Simulation summary

GLLB-SC gives ordered Mg0.5Hg0.5S in P-4m2, no. 115 a mean electron mass of 0.21 m_e.
r2SCAN predicts that WVC2 in R3m has a volume of 12.1 Å³/atom.
PBE+D3(BJ) predicts that BN in F-43m, no. 216 has an energy of formation of -1.34 eV/atom. In experiments on it, the formation enthalpy is -266.8 kJ/mol, or -1.383 eV/atom (cubic (c-BN), 298 K, fluorine combustion calorimetry).
PBEsol predicts that Zn2SeO in P-4m2, no. 115 has an elastic Debye temperature of 301.6 K.
PET-OMat-S (machine-learned potential) predicts that rock-salt YSb in Fm-3m has a volume of 29.9 Å³/atom. As measured, it has a volume of 29.28 Å³/atom (diffraction).
PBE+rVV10L predicts that rutile SnO2 has a calculated smallest direct gap of 0.917 eV. Experimentally, it has a band gap of 3.6 eV (bulk).
r2SCAN predicts that ordered AlAs0.5P0.5 in R-3m, no. 166 has a calculated band gap of 0.00 eV.
GFN1-xTB (tight binding) predicts that β-Sn in I4_1/amd, no. 141 (+4.5% biaxial (001) strain at constant perpendicular cell length) has an energy relative to the unstrained cell of 66.70 meV/atom and a mean in-plane stress, positive in tension of 9.655 GPa.
PBEsol gives ordered AlAs0.5Sb0.5 in P-4m2, no. 115 (+1.5% biaxial (001) strain at constant perpendicular cell length) a mean electron mass of 0.10 m_e.
PBEsol gives cubic GaAs (P = 1 GPa) a mean lattice thermal conductivity at 300 K of 39.60 W/(m K) and a mean lattice thermal conductivity at 300 K with a single isotope of each element of 40.46 W/(m K). Experiment gives GaAs (F-43m) at ambient pressure a thermal conductivity of 0.46 W/(cm K), or 46 W/(m K) (300 K).
PBEsol gives D022 TiAl3 in I4/mmm, no. 139 a density of states within about 0.2 eV of the Fermi level of 0.433 states/eV per atom, a mean Fermi velocity of 4.627 10⁵ m/s, a shear modulus (Hill average) of 92.61 GPa, a Young's modulus (Hill average) of 217.7 GPa, an elastic constant C11 of 202.6 GPa and an elastic constant C12 of 88.79 GPa. When it is measured, the shear modulus is 93 GPa (tI8, polycrystal, average of single-crystal constants), the Young's modulus is 215 GPa, the C11 is 217.7 GPa (tetragonal, single crystal) and the C12 is 57.7 GPa (tetragonal, single crystal).
PBEsol gives CoCuAl2 in Fm-3m a bulk modulus of 161 GPa.
r2SCAN gives WC-type NbN (+2% uniaxial deformation along [11-20], cell otherwise fixed) a density of states within about 0.2 eV of the Fermi level of 0.082 states/eV per atom, an energy relative to the unstrained cell of 7.717 meV/atom and a uniaxial stress, positive in tension of 11.23 GPa.
PBEsol gives TiCoCuAl in P4mm, no. 99 (remark: without LO-TO splitting) a top optical phonon of 324 cm-1.
LDA predicts that Heusler LiNi2Sn has a volume of 12.6 Å³/atom. As measured, LiNi2Sn (Fm-3m) has a volume of 13.25 Å³/atom (diffraction).
PBEsol predicts that pyrite-type OsSe2 (remark: without LO-TO splitting) has a top optical phonon of 276 cm-1.
GLLB-SC gives ordered ZnS0.5Te0.5 in P3m1, no. 156 (-2% equibiaxial strain in (0001)) a calculated smallest direct gap of 0.733 eV.
PBEsol gives CdS in P6_3mc, no. 186 a volume of 24.8 Å³/atom. Measurements on CdS (F-43m) find a volume of 24.81 Å³/atom (diffraction).
PBE0 predicts that α-alane (AlH3) (P = 20 GPa) has a calculated smallest direct gap of 5.855 eV. When AlH3 (R-3c) at ambient pressure is measured, the optical gap is 3.72 eV (powder, UV-vis diffuse reflectance absorption edge).
PBEsol gives wurtzite ZnS in P6_3mc, no. 186 a calculated smallest direct gap of 2.155 eV. When it is measured, the band gap is 3.91 eV (2H, 2 K, gap at Gamma).
PET-OMat-S (machine-learned potential) predicts that PdNiSn2 in P-3m1, no. 164 has a volume of 19.1 Å³/atom.
PBEsol predicts that Hf2TiCN2 in P-3m1, no. 164 has a phonon-limited resistivity at 300 K of 22.6 μΩ cm.
r2SCAN predicts that α-NiS in P6_3/mmc, no. 194 (P = 15 GPa) has a phonon-limited resistivity at 300 K of 32.1 μΩ cm.
r2SCAN predicts that B2 ScAg in Pm-3m, no. 221 (uniaxial strain ε = +2% along [001]) has a resistivity from phonons at 300 K (in the basal plane) of 19.36 μΩ cm, a resistivity from phonons at 300 K (along c) of 19.80 μΩ cm, an electron-phonon coupling constant λ of 0.385 and an electrons' mean free path at 300 K of 5.312 nm.
AM05 predicts that TaTiMo in P3m1 (remark: doubtful) has a mean Fermi velocity of 3.227 10⁵ m/s.
r2SCAN gives B1 SrS (+1.5% biaxial (001) strain at constant perpendicular cell length) a calculated smallest direct gap of 3.424 eV. Experimentally, unstrained SrS (NaCl type, Fm-3m) has a smallest direct gap of 4.83 eV (single crystal, 2 K, direct gap at X point).
PBEsol predicts that LiBeAs in P4/nmm, no. 129 (remark: without LO-TO splitting) has a top optical phonon of 564 cm-1.
rSCAN gives ZrPd2 in I4/mmm, no. 139 (remark: doubtful: it includes the strain energy of another functional's geometry) an energy of formation of -0.80 eV/atom.
PBE+D3(BJ) predicts that silver subfluoride (Ag2F) (uniaxial strain ε = -1% along [1-100]) has a density of states within about 0.2 eV of the Fermi level of 0.119 states/eV per atom.
r2SCAN predicts that BeCl2 in P3_121, no. 152 has a calculated smallest direct gap of 7.404 eV.
GW (G₀W₀@PBE) predicts that zincblende AlP (+1.2% equibiaxial strain in (001)) has a calculated smallest direct gap of 4.024 eV. In experiments on unstrained AlP (cubic, F-43m), the smallest direct gap is 3.6 eV (4.2 K, at Γ point).
PBEsol predicts that Al2PN in R3m, no. 160 has an elastic constant C44 of 41.55 GPa, a Poisson's ratio (Hill average) of 0.301, a Vickers hardness (empirical estimate) of 7.752 GPa, a longitudinal speed of sound in a polycrystal of 8.104 km/s, a transverse speed of sound in a polycrystal of 4.326 km/s and an elastic Debye temperature of 583.7 K.